Calculated properties

PBEsol+U predicts that a 2D sheet of manganese iodide MnI$_2$ has a net magnetic moment of 1.7 μB per atom.
hybrid DFT (HSE06) predicts that tetragonal Li$_2$TaAsO$_6$ in P4/m (keeping the Li$_2$TaNbO$_6$ lattice) has a computed band gap of 1.5 eV.
PET-OMAD-S (machine-learned potential) gives hexagonal ordered Ta$_{0.5}$Nb$_{0.5}$N in P$\bar{6}$ a lowest optical phonon at the zone centre (negative if imaginary) of 167.0 cm⁻¹.
PET-OMAD-S (machine-learned potential) gives trigonal Te$_2$MoO$_9$ in P$\bar{3}$m1 a volume of 14 Å³ per atom.
DFT (LDA) gives orthorhombic IrCo$_5$ intermetallic in Amm2 (under 6 GPa pressure) a density of states within about 0.2 eV of the Fermi level of 1.105 states/eV per atom, a spin polarisation near the Fermi level of -20.28 % and a largest spin moment on one atom of 1.794 μB.
PBE+D3(BJ) gives rhombohedral BiSbSeTe$_2$ in R3m (under 3 GPa pressure) a lowest optical phonon at the zone centre (negative if imaginary) of 51.37 cm⁻¹.
PBE+U gives Mn2MoO6 in P42/mnm a volume of 11 Å³ per atom.
DFT (LDA) predicts that a sheet of In6Se5S has an ionization potential of 6.2 eV.
PET-OMat-S (machine-learned potential) gives rhombohedral ordered Ge$_{0.3}$Si$_{0.7}$ in R3m ((0001) plane strained biaxially by -1.5%) a volume of 21 Å³ per atom.
rVV10 gives orthorhombic GeS in Cmcm a volume of 21 Å³ per atom. In the lab, GeS (Pnma) shows a volume of 20.48 Å³/atom (diffraction).
HSE06@PBE predicts that vacancy-ordered double perovskite Cs$_2$SnCl$_6$ in Fm$\bar{3}$m has a computed smallest direct gap of 3.989 eV. Experimentally, it has an optical gap of 3.97 eV (cubic vacancy-ordered double perovskite, powder, UV-visible reflectance/absorption).
PBE+D3(BJ) predicts that AsSbSe2Te in R3m has a shear modulus (Hill average) of 28.39 GPa, a Young's modulus (Hill average) of 70.17 GPa, an elastic constant C11 of 96.05 GPa, an elastic constant C12 of 28.18 GPa and an elastic constant C13 of 28.64 GPa.
DFT-PBE gives NdGa in Cmcm (+1% biaxial strain in the (010) plane) a net magnetic moment of 1.8 μB per atom.
PBE+U gives Ba3CoSb2O9 in P63/mmc a largest spin moment on one atom of 2.740 μB. In the lab, Ba3CoSb2O9 (P63/mmc) shows an ordered moment of 1.35 μB (6-layer polytype, for Co, 2.3 K, powder neutron diffraction).
MACE-MPA-0 (machine-learned potential) predicts that ZrTiInN in P-6m2 (-0.75% biaxial strain in the (0001) plane) has a volume of 16 Å³ per atom.
DFT-PBEsol gives rhombohedral lutetium gallium aluminum oxide LuGaAl$_2$O$_6$ in R3 a computed smallest direct gap of 3.670 eV.
WC gives Sr2YSbO6 in Fm-3m a hole mass (harmonic mean over directions) of 1.273 m_e.
PBE0 predicts that tetragonal ordered Sc$_{0.75}$Al$_{0.25}$N in I4/mmm ((001) plane strained biaxially by +1%) has a computed band gap of 2.1 eV.
DFT-PBE gives orthorhombic Li$_2$Ca$_2$SbAs in Pmm2 (-1.2% uniaxial deformation along [100]) a longest distance from Ca to its first shell of neighbours of 3.471 Å and a mean transverse strain of 0.152 %.
PBE0 predicts that B3 AlSb has a computed band gap of 2.4 eV. When AlSb (F-43m) is measured, the band gap is 1.62 eV (300 K).
PBE0@PBE predicts that gamma-Li$_2$BeSiO$_4$ has a computed smallest direct gap of 8.351 eV.
GFN1-xTB (tight binding) gives δ′-Ti$_2$N (+1.5% biaxial strain in (001), no Poisson relaxation) an energy relative to the unstrained cell of 8.301 meV/atom and a mean in-plane stress, positive in tension of 6.047 GPa.
DFT-PBEsol predicts that rhombohedral cesium lithium bismuth oxide CsLiBi$_2$O$_6$ in R32 has a formation energy of -1.1 eV per atom.
SCAN gives trigonal lanthanum yttrium lutetium oxide La$_2$YLuO$_6$ in P3m1 a mean electron effective mass of 1.04 electron masses.
rev-vdW-DF2 gives Pb3Ge5 in Pm (on the lattice of Sn3Ge5) a density of states within about 0.4 eV of the Fermi level of 0.408 states/eV per atom.
PET-OMAD-S (machine-learned potential) gives trigonal indium gallium nitride In$_2$GaN$_3$ in P3m1 an elastic constant C44 of 49.72 GPa, a Poisson's ratio (Hill average) of 0.317, a Vickers hardness (empirical estimate) of 8.940 GPa, a longitudinal speed of sound in a polycrystal of 5.746 km/s, a transverse speed of sound in a polycrystal of 2.977 km/s and an elastic Debye temperature of 410.2 K.
rVV10 predicts that VFeP2S6 in C2 (+1% biaxial strain in the (001) plane) has a volume of 20 Å³ per atom.
PET-MAD-S 1.6+D3(BJ) (machine-learned potential) gives monoclinic hafnium chloride HfCl$_4$ in P2/c (+2% strain along the [100] axis, no transverse cell relaxation) an energy relative to the unstrained cell of 0.599 meV/atom and a uniaxial stress, positive in tension of 0.326 GPa.
DFT-PBE gives monoclinic SnGeSi$_2$O$_8$ in P2/m (+3% strain along the [010] axis, no transverse cell relaxation) (remark: without LO-TO splitting) a highest zone-center phonon frequency of 829 cm⁻¹.
DFT (r2SCAN) gives hexagonal Sc$_2$CO in P$\bar{6}$m2 a computed band gap of 0.0 eV.
DFT-PBEsol predicts that beta-Cu$_2$P$_2$O$_7$ in C2/m ((100) plane strained biaxially by -1%) (remark: not the ground state) has a lattice constant a of 6.990 Å, a lattice constant b of 8.044 Å, a lattice constant c of 4.541 Å, a density of 4.157 g/cm³, a mean distance to the nearest neighbour of 1.601 Å and a shortest distance from Cu to its first shell of neighbours of 1.905 Å. Measurements on unstrained Cu2P2O7 (C2/c) find a density of 4.15 g/cm³.
DFT-PBEsol gives L12 ScIn$_3$ a volume of 22 Å³ per atom. Experiment gives ScIn3 (Pm-3m) a volume of 22.18 Å³/atom (diffraction).